First-principles data

Q: What does HSE06 give for the (010) surface of ScAlN2 [C2/m] (7.6 Å film)?
A: The electron affinity χ is 2.60 eV.

Task: estimate the LDA result for PbBi [Fm3̄m, no. 225] (remark: doubtful).
Answer: density of states within about 0.2 eV of the Fermi energy 0.703 states/eV per atom

Task: estimate the rev-vdW-DF2 result for a sheet of α-Hg2MoO4 [C2/c] (1 layer).
Answer: computed bandgap energy 2.27 eV

Task: estimate the SevenNet-0 (machine-learned potential) result for FeCoNi [Imm2, no. 44].
Answer: softest optical mode frequency at q = 0 (negative if unstable) 141.1 1/cm

When WSi2 (I4/mmm) is measured, a = 3.2, c = 7.81 Å (C11b) and the density is 9.87 g/cm³ (tetragonal, theoretical density).
Task: estimate the PBE result for tetragonal WSi₂.
Answer: unit cell dimension a 3.232 Å, length of lattice vector c 7.876 Å, ρ 9.691 g/cm³, average nearest-neighbor distance 2.615 Å and shortest nearest-neighbor distance 2.607 Å

Task: estimate the PET-OMat-S+D3(BJ) (machine-learned potential) result for a v(C)⁰ center (site 3 of 6) in SnSi₅C₆ [P3m1, no. 156] (48-atom cell, chemical potentials of the pure elements).
Answer: ΔEf 3.71 eV

Q: What does HSE06@PBE give for the (001) surface of scheelite-type BaWO4 [I41/a] (6.5 Å film)?
A: The valence band maximum below the vacuum level is 8.06 eV.

Task: estimate the PBEsol result for a v(Ge)⁰ center (next to 4 Si) in SnSi₅C₄Ge₂ [P1, no. 1] (periodic cell with 24 atoms).
Answer: density of states within about 0.4 eV of the Fermi energy 0.133 states/eV per atom

Q: What does PBE give for CdZn₄S₄Te [Cm, no. 8]?
A: The unit cell dimension a is 6.964 Å, the lattice constant b is 4.021 Å and the length of lattice vector c is 16.68 Å.

In the lab, the (110) surface of ZnSe (F-43m) shows an electron affinity of 4.12 eV ((110) face, photoemission ionisation energy minus band gap).
Task: estimate the HSE06 result for the (110) surface of zinc-blende ZnSe (12.2 Å thick).
Answer: electron affinity χ 3.63 eV

Task: estimate the MACE-MPA-0 (machine-learned potential) result for the (112̄0) surface of Si₂CGe [P3m1, no. 156] (5.2 Å thick).
Answer: γ_surf 0.83 J/m2

Task: estimate the PET-OMat-S (machine-learned potential) result for the (11-20) surface of CdCrSe2 [R3m] (4.2 Å film).
Answer: γ_surf 0.24 J/m2

Q: What does PBEsol give for In₃GaN₄ [Pm, no. 6]?
A: The mean bond length at the N site for 4-fold coordination is 2.109 Å.

Task: estimate the PET-OMat-S (machine-learned potential) result for a neutral H interstitial in Hf5Si3 [P63/mcm] (32-atom cell, Si-rich).
Answer: ΔEf -0.59 eV

Task: estimate the r²SCAN result for TaSTe [I4̄m2, no. 119] (remark: doubtful: it includes the strain energy of another functional's geometry).
Answer: formation energy per atom -0.76 eV per atom

Task: estimate the r²SCAN result for Ga₂Al₄P₂SbAs₃ [P1, no. 1].
Answer: volume per atom 23.0 Å3/atom

In experiments on the (110) surface of TiC (Fm-3m), the work function is 3.7 eV ((110) face).
Task: estimate the LDA result for the (110) surface of B1 TiC (9.2 Å thick).
Answer: E_vac − EF 4.11 eV

Q: What does AIREBO (force field) give for a 2D sheet of rhombohedral graphite (C) (1L) (remark: doubtful: it includes the strain energy of another functional's geometry)?
A: The energy of cleavage is 0.29 J/m2.

Task: estimate the rev-vdW-DF2 result for Sn₂SSe₃ [Pc, no. 7].
Answer: electron effective mass m* 0.30 mₑ

Task: estimate the PBEsol result for Li₂CaSiO₄ [I4̄2m, no. 121].
Answer: computed widest gap in the density of states around EF 5.364 eV and computed HOMO-LUMO gap 5.364 eV

Q: What does PBE give for the (010) surface of Ge5STe4 [Cm] (8.1 Å film)?
A: The electron affinity χ is 4.00 eV.

Task: estimate the MS2 result for a (001) slab of SiO₂ (approximately 9 Å thick).
Answer: electron affinity χ 4.27 eV

Task: estimate the LAK result for the (100) surface of In₃PAsSb [Imm2, no. 44] (10.9 Å thick) (remark: doubtful: it includes the strain energy of another functional's geometry).
Answer: γ_surf 0.54 J/m2

Q: What does GFN1-xTB (tight binding) give for Al₅GaP₆ [P31m, no. 157]?
A: The volume per atom is 21.6 Å3/atom.

Q: What does PBEsol give for In2AlGaN4 [Pm] (remark: doubtful: it includes the strain energy of another functional's geometry)?
A: The ΔE_mix vs. Pmn21 InGaN₂ and Pmn21 InAlN₂ is 1.263 meV atom⁻¹.

Task: estimate the PBEsol result for Ta3WGe4Si4 [Cm].
Answer: volume per atom 14.9 Å3/atom

Task: estimate the r²SCAN result for Co₃PdSi₄ [R3, no. 146].
Answer: density of states within about 0.4 eV of the Fermi energy 0.351 states/eV per atom

Task: estimate the r2SCAN+D3(BJ) result for 3R-TaS2 [R3m].
Answer: density of states within about 0.2 eV of the Fermi energy 0.746 states/eV per atom and mean magnitude of the group velocity on the Fermi surface 2.698 10⁵ m/s

Task: estimate the PBE result for HfTiNb₄Mn₂P₄ [Pm, no. 6] (remark: doubtful: it includes the strain energy of another functional's geometry).
Answer: ΔE_mix vs. Pmn21 HfNb₂MnP₂ and Pmn21 TiNb₂MnP₂ 1.907 meV atom⁻¹

Task: estimate the PBE result for a F(O) center (5-fold site) in RbNaH₂O₂ [Pm, no. 6] (doped with 25% fluorine, biaxially strained by +1% in the ordered crystal's own (001) plane) (remark: doubtful: the moment doesn't fit the electron count, so bands are partly filled on this k-mesh).
Answer: cell spin magnetic moment 0.761 μ_B and largest local magnetic moment (spin contribution) 0.036 μ_B

Q: What does r²SCAN give for a P(S) center (next to 1 Sn and 2 Zr) in a sheet of ZrSn₂S₆ (with 16.7% phosphorus)?
A: The unit cell dimension a is 3.628 Å, the lattice constant b is 19.11 Å, the thickness t measured between outermost atomic centres is 3.111 Å, the average bond length at the dopant site (3 nearest neighbors) is 2.654 Å and the relative change in area per atom is -1.690 %.

Q: What does PET-OMat-S (machine-learned potential) give for a Se(Cl) center in rock-salt CsCl (1 out of 16)?
A: The substitution energy is 3.12 eV.